1. ZrGeN2 in #166: MACE-MPA-0 (machine-learned potential) shear modulus (VRH average) 42.35 GPa, modulus of elasticity (Hill average) 116.1 GPa, elastic stiffness coefficient c11 279.5 GPa, elastic stiffness coefficient c12 99.84 GPa, elastic stiffness coefficient c13 85.83 GPa, elastic stiffness coefficient c33 243.2 GPa
2. SnBi2Sb2Te7 in #164, pressurized to 1.5 GPa: LDA (remark: doubtful: the gap is so narrow that the bands may be crossed or inverted) calculated band-gap energy 0.05 eV
3. CoNi2WO6 in #146: AM05+U magnetic moment 0.30 μB/atom
4. Ge2Si in #156, +1% [11-20] uniaxial strain: PET-OMAD-S (machine-learned potential) volume per atom 21.8 Å3/atom
5. Ca3PbF8 in Cmmm, +3% biaxial strain in the (001) plane: HSE06@PBE calculated lowest direct bandgap 6.272 eV
6. KBiF6 in #132, pressurized to 4 GPa: PET-OMat-S (machine-learned potential) volume per atom 16.4 Å3/atom; vs measured: KBiF6 (P-4c2) at ambient pressure: volume = 17.33 Å³/atom (diffraction)
7. In2Ga2SSe3 in #156, (0001) plane strained biaxially by -2%: MACE-MPA-0+D3(BJ) (machine-learned potential) elastic strain energy 6.957 meV atom⁻¹, mean biaxial stress (tension positive) -2.116 GPa
8. hexagonal K3Sb: vdW-DF2 (remark: doubtful: the gap is so narrow that the bands may be inverted) electron effective mass m* 0.08 m₀
9. CoNiO2 in #166, +2.4% (11-20) biaxial strain, out-of-plane dimension fixed: PBE average nearest-neighbour interatomic distance 2.124 Å, shortest center-to-vertex distance in the Co coordination polyhedron 2.139 Å, maximum first-shell Co–neighbour separation r_max 2.178 Å
10. In2GaAlAs4 in #160: PET-OMat-S (machine-learned potential) volume per atom 26.6 Å3/atom
11. beta-Si3N4: r²SCAN+D4 low-frequency dielectric constant 7.7; vs measured: static permittivity = 7.9 (β, ceramic, 298 K)
12. NiCu2Li in #123: LDA density of states within about 0.2 eV of the Fermi energy 0.455 states/eV per atom, mean carrier speed at the Fermi energy 5.177 10⁵ m/s, shear modulus (VRH average) 52.86 GPa, modulus of elasticity (Hill average) 141.1 GPa, elastic stiffness coefficient c11 182.6 GPa, elastic stiffness coefficient c12 106.3 GPa
13. Cu2O in Pn-3m: PBEsol Poisson's ratio from the Hill-averaged bulk and shear moduli 0.478, longitudinal wave velocity of the polycrystalline aggregate 4.687 km s⁻¹, isotropic aggregate V_S 0.955 km s⁻¹, Debye temperature from elastic constants 139.5 K; vs measured: Poisson's ratio = 0.453 (Cu2O type, 293 K, Hill average from single-crystal elastic constants, ultrasonic pulse), longitudinal speed of sound = 4.5 km/s (single crystal), Debye temperature = 188 K
14. NiAs-type BiNi: PBEsol crystal density 11.78 g/cc, average nearest-neighbour interatomic distance 2.642 Å, unit-cell parameter a 4.105 Å, length of lattice vector c 5.169 Å, Ni-site bond length averaged over the 8 nearest neighbours 2.671 Å; vs measured: a = 4.078, c = 5.371 Å (NiAs type)
15. zinc-blende AlN, (111) plane strained biaxially by +1%: r2SCAN volume per atom 10.6 Å3/atom; vs measured: unstrained AlN (P63mc): volume = 10.43 Å³/atom (diffraction)
16. SrBi2Ta2O9 in I4/mmm, -2% biaxial strain in the (001) plane: PBEsol volume per atom 13.1 Å3/atom; vs measured: unstrained SrBi2Ta2O9 (I4/mmm): volume = 13.85 Å³/atom (diffraction)